DFT results

SrMg(TeO3)2 [Pnma] by r2SCAN meta-GGA -> volume 16.6 Å³ per atom
cubic π-SnS, spin polarization neglected by r2SCANh -> volume 26.2 Å³ per atom [observed: SnS (Pnma): volume 24.31 Å³/atom (diffraction)]
Ca4YScN4 [P2/m] by r2SCAN meta-GGA -> volume 18.9 Å³ per atom
Ba2CdSe3 [Pnma] by r2SCAN+rVV10 -> volume 31.0 Å³ per atom [observed: volume 30.79 Å³/atom (diffraction)]
Zr3TiTa16N24 [P312] by r2SCAN meta-GGA -> volume 11.2 Å³ per atom
Ag2WMoO6 [Fm-3m] by r2SCAN meta-GGA -> volume 11.8 Å³ per atom
Co13Al11 [P4/mmm] by r2SCAN meta-GGA -> volume 11.4 Å³ per atom
Li2In2AlGe2As [Cmc21] by r2SCAN meta-GGA -> volume 21.4 Å³ per atom
RbCu2PSe4 [P3121] by r2SCAN meta-GGA -> volume 24.1 Å³ per atom
Tm5Mg2S8 [Immm] by r2SCAN meta-GGA -> volume 20.6 Å³ per atom
Nb8V2Tc4O7 [P4/mmm] by r2SCAN meta-GGA -> volume 12.9 Å³ per atom
AgBiS2 [C2/c] by r2SCAN meta-GGA -> volume 22.7 Å³ per atom [observed: AgBiS2 (P-3m1): volume 22.79 Å³/atom (diffraction)]
BiSnSbO6 [P312] by r2SCAN meta-GGA -> volume 13.7 Å³ per atom
ScRu3C [Pm-3m] by r2SCAN meta-GGA -> volume 13.3 Å³ per atom
Y3AuO [Cmcm] by r2SCAN meta-GGA -> volume 21.2 Å³ per atom
BeSnTe2 [P3m1] by r2SCAN+rVV10 -> volume 28.3 Å³ per atom